Relaxed structures from a DFT study of interstitial Ta in MoS2 (P63/mmc)

They can include metastable forms and reference structures, such as a clean host or a free molecule. Learned potentials proposed many of the starting structures, and made any amorphous part.

A periodic cell (Mo18S36Ta, charge +2, net moment 3 μB), relaxed in DD-RSH-CAM:
55
Lattice="9.5196 0 0 4.7598 8.2442 0 0 0 12.4361" pbc="T T T"
S 4.761 0.918 1.635
S 3.171 3.671 1.633
S 6.352 3.672 1.625
S 1.569 0.91 1.7
S 7.952 0.91 1.696
S 9.52 3.663 1.653
S 4.76 6.439 1.697
S 7.929 6.419 1.653
S 11.111 6.42 1.657
Mo 3.185 1.842 3.161
Mo 6.33 1.844 3.16
Mo 9.515 1.857 3.231
Mo 4.759 4.564 3.16
Mo 7.93 4.581 3.178
Mo 11.102 4.58 3.179
Mo 6.364 7.315 3.233
Mo 9.515 7.329 3.18
Mo 12.668 7.316 3.233
S 1.613 0.935 4.732
S 4.763 0.931 4.704
S 7.908 0.935 4.734
S 3.184 3.665 4.704
S 6.338 3.663 4.702
S 9.519 3.69 4.73
S 4.76 6.388 4.734
S 7.953 6.403 4.732
S 11.084 6.403 4.733
S 3.194 1.841 7.697
S 6.325 1.841 7.697
S 9.519 1.857 7.695
S 4.76 4.554 7.699
S 7.941 4.581 7.727
S 11.094 4.579 7.726
S 6.371 7.309 7.696
S 9.515 7.313 7.726
S 12.666 7.309 7.697
Mo 1.611 0.928 9.197
Mo 4.764 0.916 9.25
Mo 7.915 0.929 9.197
Mo 4.764 6.387 9.198
Mo 3.177 3.665 9.25
Mo 6.348 3.663 9.252
Mo 9.52 3.68 9.27
Mo 7.949 6.401 9.27
Mo 11.093 6.402 9.268
S 9.519 1.805 10.733
S 6.327 7.334 10.734
S 12.71 7.334 10.729
S 3.168 1.825 10.773
S 6.35 1.825 10.776
S 4.759 4.581 10.777
S 7.927 4.572 10.804
S 11.108 4.573 10.796
S 9.518 7.327 10.795
Ta 9.518 -0.001 12.433

A periodic cell (Mo18S36Ta, charge +1, net moment 2 μB), relaxed in DD-RSH-CAM:
55
Lattice="9.5196 0 0 4.7598 8.2442 0 0 0 12.4361" pbc="T T T"
S 4.759 0.916 1.625
S 3.171 3.667 1.625
S 6.349 3.67 1.617
S 9.521 3.667 1.636
S 7.933 6.417 1.638
S 11.11 6.419 1.642
S 1.546 0.905 1.7
S 7.968 0.923 1.689
S 4.772 6.437 1.686
Mo 3.182 1.836 3.151
Mo 6.326 1.841 3.153
Mo 9.506 1.891 3.241
Mo 4.756 4.563 3.153
Mo 7.94 4.586 3.17
Mo 11.098 4.582 3.169
Mo 6.376 7.294 3.234
Mo 9.515 7.327 3.169
Mo 12.668 7.311 3.217
S 1.605 0.93 4.726
S 4.761 0.929 4.696
S 7.906 0.929 4.726
S 3.181 3.66 4.693
S 6.34 3.663 4.692
S 9.521 3.709 4.736
S 4.755 6.385 4.725
S 7.963 6.401 4.732
S 11.088 6.406 4.721
S 3.191 1.838 7.708
S 6.316 1.844 7.697
S 9.524 1.859 7.704
S 4.758 4.536 7.694
S 7.939 4.581 7.737
S 11.098 4.584 7.736
S 6.373 7.315 7.703
S 9.518 7.315 7.734
S 12.673 7.314 7.703
Mo 1.611 0.933 9.212
Mo 7.903 0.95 9.195
Mo 4.773 6.354 9.189
Mo 4.763 0.917 9.26
Mo 3.181 3.662 9.26
Mo 6.339 3.658 9.259
Mo 9.523 3.681 9.277
Mo 7.953 6.403 9.277
Mo 11.097 6.408 9.278
S 9.507 1.806 10.743
S 6.311 7.322 10.741
S 12.732 7.339 10.729
S 3.169 1.825 10.788
S 6.346 1.827 10.791
S 4.758 4.577 10.793
S 7.93 4.574 10.812
S 11.108 4.577 10.804
S 9.52 7.328 10.805
Ta 9.517 0.001 12.433

A periodic cell (Mo18S36Ta, net moment 1 μB), relaxed in DD-RSH-CAM with forces of up to 0.21 eV/Å left:
55
Lattice="9.5196 0 0 4.7598 8.2442 0 0 0 12.4361" pbc="T T T"
Ta 9.512 0.166 0.582
S 1.894 1.021 1.412
S 4.714 6.258 1.407
S 7.684 1.022 1.567
S 9.495 3.651 1.648
S 7.934 6.411 1.619
S 11.044 6.416 1.637
S 4.741 0.969 1.7
S 3.185 3.692 1.686
S 6.289 3.687 1.678
Mo 9.46 1.747 3.118
Mo 6.305 7.411 3.058
Mo 12.642 7.39 3.112
Mo 3.168 1.887 3.248
Mo 4.741 4.584 3.246
Mo 7.888 4.574 3.181
Mo 11.085 4.584 3.171
Mo 9.478 7.34 3.175
Mo 6.261 1.899 3.268
S 4.748 6.516 4.633
S 1.525 0.916 4.665
S 7.899 0.931 4.7
S 9.495 3.632 4.668
S 7.852 6.443 4.653
S 11.095 6.434 4.676
S 4.712 0.901 4.781
S 3.128 3.72 4.762
S 6.33 3.725 4.776
S 3.176 1.835 7.809
S 6.338 1.838 7.804
S 9.526 1.845 7.836
S 4.76 4.574 7.806
S 7.957 4.588 7.842
S 11.085 4.587 7.845
S 6.362 7.323 7.817
S 9.523 7.308 7.835
S 12.675 7.316 7.812
Mo 1.603 0.909 9.348
Mo 4.765 0.917 9.346
Mo 7.922 0.912 9.329
Mo 3.172 3.672 9.348
Mo 6.356 3.669 9.348
Mo 4.763 6.413 9.33
Mo 9.524 3.668 9.397
Mo 7.937 6.416 9.375
Mo 11.111 6.415 9.385
S 9.508 1.741 10.914
S 3.185 1.836 10.876
S 6.343 1.831 10.874
S 4.762 4.578 10.871
S 7.922 4.579 10.909
S 11.116 4.578 10.913
S 6.302 7.338 10.906
S 9.517 7.338 10.906
S 12.743 7.356 10.899
